Au6BCu4Pd6 in Im-3m, #229 by DFT-r2SCAN → bulk modulus 165 GPa
NiO6TeTi in P-31c, #163 by r²SCAN+U → elastic shear modulus 72 GPa, Young's modulus E 185 GPa
LaCu4P2 in P42/mnm by DFT (LDA) → magnetization M 0.00 μB per atom
pseudocubic P4Si3 in P-43m, #215 by DFT-r2SCAN → density 2.64 g/cm³, cohesive energy per atom 4.08 eV atom⁻¹
AcSb2 in P4/nmm, no spin by DFT-r2SCAN → density 7.68 g/cm³, cohesive energy per atom 3.71 eV atom⁻¹, electronic density of states at the Fermi level N(EF) 0.962 per eV per atom
F48In8LaSc7 in R-3, #148 by r²SCAN0 → density 3.64 g/cm³, energy relative to competing phases 19 meV atom⁻¹
ZrZn3 in P63/mmc, (21-30) surface by DFT-r2SCAN → E_vac − EF 4.42 eV
O6RbTaTe in P4_122, #91 by DFT-HSE06 → average volume per atom 15.1 Å3/atom
Fe5H9O49PbS12 in P1, #1 by r²SCAN+U+rVV10 → average volume per atom 12.3 Å3/atom
BeNi7Se15S in Cm by DFT-r2SCAN → magnetization M 0.00 μB per atom
ordered Cd0.125Zn0.875Se in F-43m, #216 by DFT-HSE06 → heat of formation -0.85 eV atom⁻¹
Ac2O3 in P-3m1, #164, ISPIN = 1 by DFT-r2SCAN → average volume per atom 18.3 Å3/atom [experimental value: Ac2O3 (P-3m1): volume 18.16 Å³/atom (diffraction)]
Ba2H2O2PtS2 in C2/m, #12 by DFT-HSE06 → calculated VBM–CBM gap 2.43 eV
Nd4O7S3Si2 in I4_1/amd, #141, face: (0 0 1) by r²SCAN, with faces that a learned potential relaxed and DFT didn't → formation energy of a 5 nm nanoparticle from MLIP-relaxed slabs (no DFT relaxation) -3.000 eV atom⁻¹
HfPb2Pd4Pt in I4/mmm, #139 by DFT-r2SCAN → elastic shear modulus 20 GPa, Young's modulus E 55 GPa
Al3BaLiN4 in I4/m, #87 by DFT-r2SCAN → ε_elec from r2SCAN 4.98